Compound & Symmetry & Case & Theory & Cell volume per atom [Å³/atom] & experiment \\
\hline
monoclinic MgCu$_{2}$SiSSe$_{3}$ & Cm, monoclinic & - & PET-MAD-S 1.6 (machine-learned potential) & 21.1 & - \\
In6GaAs6Sb & R3m & - & PET-OMAD-S (machine-learned potential) & 28.4 & - \\
monoclinic AuCuO & P2$_{1}$/m, monoclinic & -0.5% biaxial strain in the (100) plane & PBEsol & 14.7 & - \\
rhombohedral carbonyl sulphide & R3m, rhombohedral & at 2 GPa & HSE06+D3 & 18.5 & - \\
orthorhombic SrIrNi & Imma, orthorhombic & -1.6% uniaxial strain along [100] & r2SCAN & 17.7 & - \\
MnS6F2 & C2/m & spins alternating (110) planes & r2SCAN+rVV10 & 18.2 & - \\
Ca4NiAu3 & Pmm2 & - & PBEsol & 23.8 & - \\
Sr2Cu3O5 & Cmmm & - & PET-OMat-S (machine-learned potential) & 13.6 & - \\
rhombohedral magnesium germanium nitride & R$\bar{3}$m, rhombohedral & +1% uniaxial strain along [1-100] & HSE06 & 9.4 & - \\
rhombohedral YCuS$_{2}$ & R$\bar{3}$m, rhombohedral & - & PBEsol & 24.8 & YCuS2 (Pnma): volume = 21.06 Å³/atom (diffraction) \\
Ga5NPAs3 & Cm & at 8 GPa & HSE06 & 18.1 & - \\
rhombohedral Cu$_{3}$TeS$_{3}$F & R3m, rhombohedral & - & r2SCAN & 18.5 & - \\